First-principles data

compound	space group	case	measured	theory	calculated smallest direct gap [eV]
monoclinic MgCd₂ZnO₄	Cm, No. 8	under 10 GPa pressure	-	DFT (PBEsol)	0.390
Sc4O3S3	P2/m	at 12 GPa	-	HSE06 hybrid DFT	0.665
tetragonal Pb₂HfTiO₆	I4mm, No. 107	-	-	HSE06 hybrid DFT	3.799
Zr4Se3S5	Cm	-	-	PBE0@PBE	2.137
cubic SrZrO₃	Pm3̄m, No. 221	under 5 GPa pressure	-	DFT (PBEsol)	3.573
rhombohedral Hg₂Zn₃S₄Se	R3m, No. 160	-	-	HSE06 hybrid DFT	1.382
orthorhombic Na₂LiS₃	Amm2, No. 38	-	-	DFT (PBEsol)	1.518
orthorhombic BeIBr	Ima2, No. 46	-1.2% (001) biaxial strain	-	optB86b-vdW	4.492
TiCl4	C2/c	-	-	optB88-vdW	2.333
monoclinic ZrSiC₂	Cm, No. 8	under 6 GPa pressure	-	r2SCAN meta-GGA	0.373
trigonal InAl₅N₆	P3m1, No. 156	[0001], [112̄0] shear strain component = +5.4%	-	HSE06@PBE	2.588
GeSi2O6	C2	+1% biaxial strain in the (010) plane	-	DFT (PBE)	4.533
W2S3Se	-	sheet, +2% biaxial strain in its plane	-	HSE06 hybrid DFT	1.979
tetragonal CsPbBr₂Cl	P4/mmm, No. 123	-2% (110) biaxial strain	unstrained CsPbBr2Cl (alloy, Pnma): band gap 2.59 eV	GW (G₀W₀@PBE)	2.034
4H-ZnS	-	-1.5% (0001) biaxial strain	unstrained ZnS (4H, P63mc): band gap 3.85 eV	HSE06@PBE	3.383
hexagonal InVC₂	P6₃mc, No. 186	-	-	HSE06 hybrid DFT	1.237
GeSi5N8	Pm	+1.5% biaxial strain in the (001) plane	-	HSE06@PBE	5.437
trigonal SnSi₅C₆	P3m1, No. 156	-	-	DFT (PBE)	2.427
orthorhombic HfZr₃O₈	Amm2, No. 38	uniaxially strained by +2.25% along [010]	-	DFT (PBE)	4.138
tetragonal Zn₃S₂Se	I4̄m2, No. 119	-	-	HSE06@PBE	2.932
InGaS₂	-	2D sheet	-	HSE06@PBE	3.090
rutile GeO2	P42/mnm	-	band gap 4.68 eV (rutile, 10 K, optical absorption)	HSE06 hybrid DFT	3.303
tetragonal Sn₅MgO₆	P4mm, No. 99	-	-	HSE06@PBE	1.973
rhombohedral Cs₂ClI	R3̄m, No. 166	-	-	r2SCAN meta-GGA	4.472
tetragonal Mg₂CdHg₂Te₅	I4̄m2, No. 119	-1.5% (110) biaxial strain	-	DFT (PBE)	0.633
trigonal In₄GaAl₃N₈	P3m1, No. 156	-	-	BLYP	0.752
orthorhombic NaSe₂NbO₇	Cmcm, No. 63	-	-	HSE06 hybrid DFT	3.615
rhombohedral CdMgC₂S₆	R3̄, No. 148	-	-	revTPSS	1.478
cubic BaTiO₃	Pm3̄m, No. 221	-	band gap 3.41 eV (thermal gap from high-temperature equilibrium conductivity (above 600 C), conductivity minimum vs PO2)	GW (G₀W₀@PBEsol)	3.286
trigonal MgZnO₂	P3m1, No. 156	+3.6% [0001] uniaxial strain, lateral dimensions fixed	MgZnO2 (alloy, P63mc): band gap 4.5 eV (film)	r2SCAN meta-GGA	2.106
rhombohedral Li₂TaNbO₆	R3̄, No. 148	-	-	revPBE	3.070
WMoSe4	P-3m1	+1% biaxial strain in the (0001) plane	unstrained WMoSe4 (alloy, P63/mmc): smallest direct gap 1.56 eV (optical absorption at room temperature)	DFT (PBE)	1.222